Calculated properties

Task: estimate the rev-vdW-DF2 result for TaMoN (P4/nmm).
Answer: volume 12.3 Å³/atom
In experiments on TaMoN (P4/nmm), the volume is 12.34 Å³/atom (diffraction).

Task: estimate the LDA result for W3VCN (Imm2, no. 44).
Answer: volume 11.5 Å³/atom

Task: estimate the optB86b-vdW result for ScZn2Ga (P4/mmm, no. 123).
Answer: volume 16.5 Å³/atom

Q: What does rVV10 give for Nb2Se (P4/nmm, no. 129)?
A: The volume is 19.8 Å³/atom.
Measurements on Nb2Se (C2/m) find a volume of 18.51 Å³/atom (diffraction).

Q: What does HSE12+SOC give for ScGe2SbSe2S3 (Cm, no. 8)?
A: The volume is 24.7 Å³/atom.

Task: estimate the PBEsol result for CoRh3Si8 (P422, no. 89).
Answer: volume 13.4 Å³/atom

Task: estimate the vdW-DF3-opt2 result for ZrPt2Cu (I4/mmm, no. 139).
Answer: volume 15.6 Å³/atom

Task: estimate the r2SCAN result for Ba3PtO4 (I4/mmm, no. 139) (-0.5% biaxial strain in the (001) plane).
Answer: volume 18.1 Å³/atom